Formula & Symmetry & Case & measured & Functional & Remark & Result \\
\hline
CrPt$_2$Al & P4/mmm & - & - & HSE06 & - & DOS within ~0.4 eV of E$_F$ 0.336 states/eV per atom; spin polarization P close to the Fermi level 35.47 %; isotropic shear modulus μ (Hill approximation) 80.74 GPa; aggregate Young's modulus Y (VRH) 212.4 GPa; elastic modulus C$_{11}$ 284.6 GPa; elastic modulus C$_{12}$ 130.9 GPa \\
TiSn$_3$S$_8$ & P-3m1 & Br$_{S}$ center (site 3 of 4), 1-in-24 replacement & - & HSE06+D3(BJ) & doubtful & total spin moment m$_s$ of the cell 0.500 μB; largest local spin magnetic moment μ$_{spin}$ 0.062 μB \\
NbCr$_6$Sn$_5$Ge & P-6m2 & - & - & r²SCAN & - & cell volume per atom 16.2 Å³ per atom \\
Ba$_3$BiO & R-3m & - & - & SCAN+rVV10 & - & DOS within ~0.4 eV of E$_F$ 0.542 states/eV per atom \\
Ru2CuZn9 & P4/mmm & neutral Ru-on-Zn antisite (site 3 of 4), 48-atom cell, from the pure elements & - & PBEsol & - & formation enthalpy 1.35 eV \\
La$_3$PAs$_2$ & Immm & - & - & LDA & doubtful: it includes the strain energy of another functional's geometry & formation energy -1.52 eV per atom \\
SrHfP2 & R3m & (11-20) surface, 11.5 Å film & - & PBEsol & - & specific surface energy 1.04 J/m² \\
Bi$_3$Te$_4$ & - & I$_{Te}$ center (6-fold site) in a sheet, 25% I substitution & - & PBEsol & doubtful & DOS within ~0.4 eV of E$_F$ 0.536 states/eV per atom \\
SnGe$_3$Si$_2$N$_8$ & C2/m & neutral Si$_{Ge}$ center (6-fold site), supercell size: 28 atoms, reference: pure elements & - & AM05 & doubtful: it includes the strain energy of another functional's geometry & formation enthalpy -2.71 eV \\
Hf$_2$Ge & I4/mcm & Fe$_{Ge}$ center, 1-in-8 replacement & - & HSE06 & - & DOS within ~0.4 eV of E$_F$ 0.566 states/eV per atom \\
Zr$_3$FeAl$_3$Si$_2$ & P-62m & - & - & PBEsol & - & elastic modulus C$_{33}$ 240.5 GPa; elastic modulus C$_{44}$ 122.2 GPa; Poisson's ratio (Hill) 0.244; aggregate compressional wave velocity V$_P$ 6.914 km/s; speed of sound (shear waves, polycrystal) 4.024 km/s; Debye characteristic temperature from elastic data 525.6 K \\
(100)-oriented high-temperature La$_2$WO$_6$ surface & - & 11.0 Å thick film & - & PBEsol & - & specific surface energy 0.98 J/m² \\
AlS & C2/m & - & - & PET-OMAD-S+D3(BJ) (machine-learned potential) & - & cell volume per atom 20.3 Å³ per atom \\
VNi$_{14}$Ge & P4/mmm & neutral O$_{i}$ center, supercell size: 32 atoms, reference: pure elements & - & r²SCAN & - & formation enthalpy 0.19 eV \\
Ti$_2$GaGe$_3$ & Amm2 & neutral V$_{Ti}$ center (site 1 of 2), 54-atom simulation cell & - & r2SCAN+SOC & - & DOS within ~0.4 eV of E$_F$ 0.371 states/eV per atom \\
sodium hexafluorobismuthate & R-3 & Li atom occupying a Na lattice site (LiNa), 1 of 4 replaced & - & r2SCAN+D3(BJ) & - & substitutional energy 0.04 eV \\
CaPdAu & C2/m & neutral V$_{Ca}$ center, 36-atom simulation cell & - & r2SCAN+D3(BJ) & - & DOS within ~0.4 eV of E$_F$ 0.341 states/eV per atom \\
HfPdNiAl & P63mc & Au substituting for Ni, 1 in 8 & - & PET-OMat-S (machine-learned potential) & - & substitutional energy 0.14 eV \\
Ir3In7 & Im-3m & neutral Ir-on-In antisite (7-fold site), 40-atom cell & - & HSEsol & - & largest local spin magnetic moment μ$_{spin}$ 0.677 μB \\
ZrTiSe$_2$Te$_2$ & - & Sc$_{Zr}$ center in a sheet, 1-in-12 replacement & - & LDA & doubtful & E$_{vac}$ − E$_F$ 5.02 eV \\
VRuCoGa & F-43m & - & VRuCoGa (alloy, Pm-3m): saturation moment per atom = 0.21 μB (5 K, VSM magnetisation isotherm up to 40 kOe) & LDA & - & magnetic moment per atom 0.23 Bohr magnetons per atom \\
CaAg$_2$GeF$_8$ & Cmmm & neutral Ge$_{Ag}$ center, 24-atom simulation cell & - & HSE06 & doubtful: a hybrid seldom loses a moment, so this one has probably kept a false state from its start & calculated largest E$_g$ near the Fermi energy 2.460 eV; calculated energy gap between occupied and unoccupied states 0.000 eV; total spin moment m$_s$ of the cell 0.000 μB; largest local spin magnetic moment μ$_{spin}$ 0.000 μB \\
AlCu & P21/m & (010) surface, 8.0 Å film & - & MS-PBEl & - & E$_{vac}$ − E$_F$ 4.50 eV \\
(11-20)-oriented Sc$_4$Pt$_2$AgZn surface & R-3m & 11.6 Å thick film & - & PBEsol & - & E$_{vac}$ − E$_F$ 3.74 eV \\
ZrAgCu & P-6m2 & Hf substituting for Zr, 1 in 12 & - & MACE-MPA-0 (machine-learned potential) & - & substitutional energy 0.16 eV \\
ZrTa$_3$C$_4$ & I4/mmm & neutral V$_{C}$ center (next to 5 Ta and 1 Zr), 40-atom simulation cell & - & HSE06 & - & DOS within ~0.4 eV of E$_F$ 0.252 states/eV per atom \\
La$_4$Pt$_3$Ag & Pmm2 & Au$_{Ag}$ center, 1-in-4 replacement & - & r²SCAN & - & DOS within ~0.4 eV of E$_F$ 0.765 states/eV per atom \\
La$_2$PAs & P4/mmm & - & - & WC & - & DOS within ~0.2 eV of E$_F$ 0.104 states/eV per atom \\
(100)-oriented Al$_2$TeSe$_4$ surface & I4/m & 11.2 Å thick film & - & HSEsol & doubtful: it includes the strain energy of another functional's geometry & specific surface energy 0.24 J/m² \\
L12 PtCu$_3$ & - & Cr$_{Pt}$ center, 1-in-8 replacement & - & PBEsol & - & substitutional energy 1.55 eV \\
Ag$_5$Se$_2$S & Imm2 & - & - & PBEsol & - & bulk elastic modulus 48 GPa \\
LuLaO$_2$ & R-3m & neutral V$_{La}$ center, 28-atom simulation cell & - & r2SCAN+D3(BJ)-ATM & - & DOS within ~0.4 eV of E$_F$ 0.271 states/eV per atom \\